{"formula": "1T-FeI2", "xc": "PBE+U", "calculated VBM–CBM gap [eV]": 1.9}
{"formula": "SmScO3", "sg": "Pnma", "xc": "r²SCAN0", "B_0 [GPa]": 186}
{"formula": "K2CuIn3Se6", "sg": "#15", "xc": "vdW-DF3-opt2", "atomic volume [Å³ per atom]": 29, "experiment": "volume 28.88 Å³/atom (293 K, diffraction)"}
{"formula": "diopside (CaMgSi2O6)", "sg": "C2/c", "xc": "optB88-vdW", "atomic volume [Å³ per atom]": 11, "experiment": "volume 10.98 Å³/atom (diffraction)"}
{"formula": "Bi2O2Se", "sg": "I4/mmm", "xc": "PBE+D3", "ΔH_f [eV/atom]": -1.0, "experiment": "formation enthalpy -437.7 kJ/mol (298 K, temperature dependence of measured decomposition pressure)"}
{"formula": "BaHgSe2", "sg": "#26", "xc": "r²SCAN-L", "atomic volume [Å³ per atom]": 32, "experiment": "volume 30.76 Å³/atom (153 K, diffraction)"}
{"formula": "A15 Nb3Sn", "sg": "Pm-3n", "xc": "optB86b-vdW", "ΔH_f [eV/atom]": -0.2, "experiment": "NbSn0.3333 (alloy, Pm-3n): formation enthalpy -21.59 kJ/mol (298 K, Knudsen effusion mass spectrometry at high temperature)"}
{"formula": "wurtz-kesterite Li2ZnSnSe4", "xc": "DFT (PBE)", "lattice constant a [Å]": 6.794, "b-axis lattice constant [Å]": 7.142, "cell length c [Å]": 10.821, "β angle [deg]": 128.80, "experiment": "a = 6.685, b = 7.03 Å (single crystal, 296 K, single-crystal X-ray diffraction, on the paper's own axes)"}
{"formula": "matlockite-type PbBrF", "xc": "vdW-DF2", "rigidity modulus μ of the isotropic aggregate [GPa]": 13.4, "polycrystalline Young's modulus E [GPa]": 35.5, "Poisson coefficient ν in the isotropic approximation": 0.322, "elastic modulus C11 [GPa]": 66.4, "elastic modulus C12 [GPa]": 32.5, "elastic modulus C13 [GPa]": 28.5}
{"formula": "Nb5Ge3", "sg": "#140", "xc": "rev-vdW-DF2", "atomic volume [Å³ per atom]": 17}
{"formula": "ZnTe", "sg": "F-43m", "xc": "r²SCAN+rVV10", "rigidity modulus μ of the isotropic aggregate [GPa]": 25.2, "polycrystalline Young's modulus E [GPa]": 65.1, "Poisson coefficient ν in the isotropic approximation": 0.292, "elastic modulus C11 [GPa]": 73.7, "elastic modulus C12 [GPa]": 41.4, "elastic modulus C13 [GPa]": 41.4, "experiment": "shear modulus 23.5 GPa, Young's modulus 61.1 GPa, Poisson's ratio 0.3 (isotropic average of measured elastic constants), C11 71.1 GPa (298 K), C12 40.9 GPa (cubic)"}
{"formula": "Sr", "sg": "Fm-3m", "xc": "PBE+D3", "atomic volume [Å³ per atom]": 52, "experiment": "volume 56.32 Å³/atom (diffraction)"}
{"formula": "tetragonal BiOBr", "sg": "P4/nmm", "xc": "B3LYP", "remark": "it relaxed far from the starting structure; without LO-TO splitting", "ω_max(Γ) [cm^-1]": 499}
{"formula": "sapphire (Al2O3)", "xc": "RPBE", "atomic volume [Å³ per atom]": 9, "experiment": "volume 8.47 Å³/atom (diffraction)"}
{"formula": "CsCeCdSe3", "sg": "#63", "xc": "DFT (PBEsol)", "atomic volume [Å³ per atom]": 32, "experiment": "volume 32.91 Å³/atom (153 K, diffraction)"}
{"formula": "B2 TiRu", "sg": "Pm-3m", "xc": "HSE06+D3", "ΔH_f [eV/atom]": -1.0, "experiment": "formation enthalpy -154 kJ/mol (calorimetry)"}
{"formula": "LuCoC2", "sg": "#38", "xc": "B3LYP", "Debye temperature T_D [K]": 469, "experiment": "Debye temperature 444 K (orthorhombic CeNiC2-type, calorimetric, low temperature specific heat)"}
{"formula": "Sc2Co", "sg": "#140", "xc": "DFT (PBEsol)", "lattice constant a [Å]": 6.214, "experiment": "a = 6.375, c = 5.616 Å (CuAl2 type)"}
{"formula": "AlTi4N3", "sg": "P63/mmc", "xc": "r2SCAN meta-GGA", "cohesive energy [eV/atom]": 6.23}
{"formula": "YAP (YAlO3)", "xc": "revPBE+D3", "rigidity modulus μ of the isotropic aggregate [GPa]": 118, "polycrystalline Young's modulus E [GPa]": 296, "Poisson coefficient ν in the isotropic approximation": 0.248, "elastic modulus C11 [GPa]": 302, "elastic modulus C12 [GPa]": 127, "elastic modulus C13 [GPa]": 124}
{"formula": "spinel Fe2GeO4", "xc": "B3LYP", "remark": "in its own antiferromagnetic order", "net magnetic moment μ [μB per atom]": 0.0}
{"formula": "Na7Co2O6", "sg": "#15", "xc": "r²SCAN+U", "Co spin moment [Bohr magnetons]": 2.71, "O spin moment [Bohr magnetons]": 0.33}
{"formula": "rock-salt CsH", "sg": "Fm-3m", "xc": "DFT (PBEsol)", "B_0 [GPa]": 10, "experiment": "bulk modulus 8 GPa (NaCl structure)"}
{"formula": "NbRh3", "sg": "#221", "xc": "OFR2", "ΔH_f [eV/atom]": -0.6}
{"formula": "scheelite-type NaIO4", "sg": "#88", "xc": "PBE0", "total (electronic + ionic) dielectric constant": 8, "experiment": "static permittivity 6.3 (scheelite structure, polycrystal, 298 K)"}
{"formula": "Cr3Ir", "sg": "#223", "xc": "B3LYP", "net magnetic moment μ [μB per atom]": 0.0}
{"formula": "(NH4)6Sb4(SO4)3F12", "sg": "#143", "case": "on the r2SCAN+rVV10 structure", "xc": "r2SCAN meta-GGA", "high-frequency relative permittivity": 2.57}
{"formula": "BiCu3O2(SeO3)2Cl francisite", "xc": "r²SCANh", "ΔH_f [eV/atom]": -1.0}
{"formula": "CdI2-type CoBr2", "case": "on the r2SCAN+U+rVV10 structure", "xc": "r²SCAN0", "calculated VBM–CBM gap [eV]": 5.0, "experiment": "CoBr2 (P-3m1): band gap 3.0 eV (film, 1 layer, scanning tunnelling spectroscopy)"}
{"formula": "RbTi2(PO4)3", "sg": "R-3c", "xc": "PBE+D3, Reuss's bound, as under hydrostatic pressure", "B_0 [GPa]": 113, "experiment": "bulk modulus 104 GPa (R-3c, single crystal, high-pressure single-crystal XRD)"}
{"formula": "magnetite (Fe3O4)", "sg": "Fd-3m", "xc": "DFT (PBE)", "elastic modulus C33 [GPa]": 232, "elastic modulus C44 [GPa]": 60.6, "elastic modulus C66 [GPa]": 60.6, "experiment": "C44 95.5 GPa (magnetite, spinel, single crystal, 298 K)"}
{"formula": "rock-salt ZrC", "sg": "#225", "xc": "RPBE", "longitudinal wave velocity v_l [km/s]": 8.08, "transverse sound velocity [km/s]": 4.93, "Debye temperature T_D [K]": 685, "experiment": "longitudinal speed of sound 8.24 km/s (298 K), Debye temperature 690 K (NaCl type, from elastic constants)"}